compound; space group; method; cell volume per atom [Å³/atom]; experiment
C; R-3m; optB86b-vdW; 9; C (Fd-3m): volume = 5.67 Å³/atom (293 K, diffraction)